Simulation summary

Crystal, Symmetry, System, measured, Functional, Remark, Result
Ba₂TiSnO₆, Pmm2, -1.5% biaxial strain parallel to (001), -, DFT (PBE), -, ΔE vs. the undeformed cell 5.722 meV/atom; ⟨σ_∥⟩ (tension positive) -4.477 GPa
La₂Co₃, Cmce, +1% biaxial strain parallel to (001), "La2Co3 (Cmce): a = 4.853, b = 10.35, c = 7.801 Å (on the paper's own axes)", DFT (PBEsol), -, a 4.739 Å; lattice constant b 10.23 Å; c 7.517 Å; ρ 8.286 g/cm³; average distance from each atom to its closest neighbor 2.579 Å; shortest La–X distance (X in the first shell) 2.875 Å
CrFeGa₂, P4/mmm, "+2.4% strain along [110], no Poisson relaxation", -, DFT (PBE), -, average distance from each atom to its closest neighbor 2.553 Å; shortest Cr–X distance (X in the first shell) 2.672 Å; distance from Cr to its farthest first-shell neighbor 3.016 Å
ScBi₂FeO₆, R3, -, -, PBE+U, -, largest local magnetic moment (spin contribution) 4.234 Bohr magnetons
TaNbN₂, P6̄, -, -, DFT (PBE), -, average DOS within approximately ±0.4 eV of the Fermi level 0.136 states/eV per atom
SnSi₇Ge₈, P4̄m2, "[001], [100] shear strain component = +1.5%", -, B3LYP, -, calculated minimum direct band gap 1.457 eV
Zr₂SSe₃, P3̄m1, "25% unlike-species pairs, P3̄m1 ordering", -, optB88-vdW, doubtful: it includes the strain energy of another functional's geometry, energy per atom referenced to the P3m1 atomic arrangement -0.002 meV/atom
LaMn₂Si₂, I4/mmm, -, -, PET-OMat-S (machine-learned potential), -, formation energy from the elements -0.57 eV per atom
KNaCr₂Se₄, C2/m, (010)-layered antiferromagnetic order, -, HSEsol, -, calculated electronic band gap 1.52 eV
FeCoPtNi, Pm, "-2.25% strain along [100], no Poisson relaxation", -, r2SCAN meta-GGA, -, average DOS within approximately ±0.4 eV of the Fermi level 0.761 states/eV per atom; degree of spin polarisation around E_F -58.94 %; largest local magnetic moment (spin contribution) 3.028 Bohr magnetons
Al₆P₃As₂Sb, C2, "[010], [001] shear strain component = +3.6%", -, DFT (PBEsol), -, CBM effective mass 0.27 m0
BiSb₃Se₄Te₂, Pm, +1.5% biaxial strain parallel to (001), -, PBE+D3, doubtful: the gap is so narrow that the bands may be inverted, CBM effective mass 0.12 m0
IrNi₂Si₆, Immm, -, -, PET-OMat-S (machine-learned potential), -, polycrystalline shear modulus in the Voigt-Reuss-Hill approximation 39.32 GPa; VRH Young's modulus 109.2 GPa
ilmenite-type zinc metastannate, R3̄, at 4.5 GPa, "ZnSnO3 (R-3) at ambient pressure: band gap = 3.7 eV (powder, optical absorption)", r2SCAN meta-GGA, -, calculated minimum direct band gap 2.344 eV
cubic BaCl2, Fm-3m, -, -, optB88-vdW, -, calculated minimum direct band gap 5.444 eV
YTaCu₂Si₄, P4mm, -, -, DFT (PBEsol), -, a 3.637 Å; c 9.373 Å; ρ 6.819 g/cm³; average distance from each atom to its closest neighbor 2.516 Å; shortest Cu–X distance (X in the first shell) 2.346 Å; distance from Cu to its farthest first-shell neighbor 2.572 Å
Sr₂TiRuO₆, P4/mmm, at 6 GPa, -, optB88-vdW, doubtful, total magnetic moment per atom 0.06 μB/atom
tantalum diselenide (TaSe₂), -, nanosheet, -, PET-MAD-S 1.6 (machine-learned potential), without LO-TO splitting, highest phonon wavenumber at q = 0 (without LO–TO splitting) 262 cm⁻¹
Zr₃Ti₃In₂C₂, P4̄m2, +0.75% biaxial strain parallel to (001), -, DFT (PBE), -, average DOS within approximately ±0.2 eV of the Fermi level 0.678 states/eV per atom; ΔE vs. the undeformed cell 1.307 meV/atom; ⟨σ_∥⟩ (tension positive) 2.216 GPa
Ba₂ZrTiO₆, P4/mmm, under uniaxial strain of +1.6% in the [110] direction, -, SevenNet-l3i5 (machine-learned potential), -, atomic volume 14.4 A^3/atom
lithium gallate (LiGaO₂), Pna2₁, under uniaxial strain of -0.5% in the [010] direction, unstrained LiGaO2 (Pna21): band gap = 5.2 eV, DFT (PBEsol), -, calculated electronic band gap 3.27 eV
RuCo₅, C2/m, -1% biaxial strain parallel to (100), -, DFT (PBEsol), -, total magnetic moment per atom 1.23 μB/atom
TiTaNbN3, P3m1, at 5 GPa, -, r2SCAN meta-GGA, -, calculated electronic band gap 0.00 eV
TiMo₄, R3̄m, at 6 GPa, -, DFT (PBE), -, average DOS within approximately ±0.2 eV of the Fermi level 0.883 states/eV per atom
Ba2MgFe4Sn4, Cmcm, -, -, DFT (PBE), -, total magnetic moment per atom 0.85 μB/atom
γ-indium monoselenide, -, -, "highest zone-centre phonon = 227 cm⁻¹ (gamma (layered), Raman)", PBE+D3(BJ), without LO-TO splitting, highest phonon wavenumber at q = 0 (without LO–TO splitting) 222 cm⁻¹
In₂Ga₂Al₃Sb₇, I4̄m2, -, -, DFT (PBEsol), -, directional harmonic mean hole mass ⟨1/m_h*⟩⁻¹ 0.072 m0
TaWCr₂P₄, Amm2, at 6 GPa, -, rSCAN, -, atomic volume 13.3 A^3/atom
Li₂VSe₂, I222, -, -, DFT (PBE), -, total magnetic moment per atom 0.48 μB/atom
NaCuNb₂O₆, R3, -, -, WC, doubtful, directional harmonic mean hole mass ⟨1/m_h*⟩⁻¹ 3.836 m0
Pr4Ni2GaGe4, C2/m, -, -, DFT (PBE), -, "a 16.05 Å; lattice constant b 4.328 Å; c 7.186 Å; ∠(a, c) of the conventional cell 107.1 °"
GeYSbSe4, -, "sheet, on the lattice of GeBiSbSe4", -, rev-vdW-DF2, -, calculated minimum direct band gap 1.346 eV